Calculated properties

Crystal & System & experiment & Functional & Computed bandgap [eV] \\
\hline
TaNbSi & (110) thin film, approximately 9 Å in thickness, {112}-oriented in the parent tetragonal frame, tungsten in place of the outermost tantalum & - & PBEsol & 0.0 \\
inverse Heusler Mn$_{2}$CoGa(110) slab & 8.0 Å thick film & bulk Mn2CoGa (F-43m): band gap 0 eV (metallic, no gap) & HSE06 & 0.0 \\